Simulation summary

* (H3O)Ag(HSO4)2 [P21/c]: r2SCAN+rVV10 formation energy from the elements -1.18 eV per atom
* RbTiSe3 [P-1]: r2SCAN+rVV10 formation energy from the elements -1.27 eV per atom
* Sr2MgPt4Sn3 [P-4m2]: r²SCAN formation energy from the elements -0.87 eV per atom
* NaAmS2 [R-3m]: r²SCAN formation energy from the elements -1.84 eV per atom
* K2TiF5 [Pnma]: r2SCAN+U formation energy from the elements -3.42 eV per atom
* Ba5YSe6 [C2/m]: r2SCAN+rVV10 formation energy from the elements -2.31 eV per atom
* spessartine garnet Mn3Al2Si3O12: r2SCAN+U formation energy from the elements -2.90 eV per atom [experimental value: formation enthalpy = -2.951 eV/atom (polycrystal)]
* CsZnZrTe3 [P21/m]: r2SCAN+rVV10 formation energy from the elements -0.98 eV per atom
* CaCoNp2N4 [Cmcm]: r²SCAN formation energy from the elements -1.17 eV per atom
* BaRhTaO6 [P312]: r²SCAN formation energy from the elements -2.22 eV per atom
* Fe2NiIr [Cmmm]: r²SCAN formation energy from the elements -0.10 eV per atom
* LiCdMoF6 [P-31c]: r2SCAN+U formation energy from the elements -2.78 eV per atom